First-principles data

Compound, Space group, Theory, Remark, Heat of formation [eV atom⁻¹], experimental value
In₂S₄Sc, Imma, HSE06, -, -1.1, -
tetragonal S₂Si, -, r2SCAN, -, -0.8, S2Si (Ibam): formation enthalpy -250.6 kJ/mol (298 K)
Bi2Sb2SeSTe4, P2/m, r²SCAN+D4, doubtful: it includes the strain energy of another functional's geometry, -0.3, -
AuPbZr, P6̄m2, r²SCAN+SOC, -, -0.2, -
rutile-type O₂Ru, -, RPA@r²SCAN, -, -1.0, "formation enthalpy -305.1 kJ/mol (298 K, Kubaschewski thermochemical tables)"
Ir₂Mg₆Rh, P3̄m1, LDA, -, -0.3, -
GeHgLi₂S₂Se₂, C2, PET-OMAD-S (machine-learned potential), -, -0.7, -
PtSi, Cmcm, r²SCAN-L, -, -0.5, PtSi (Pnma): formation enthalpy -120 kJ/mol (298.15 K)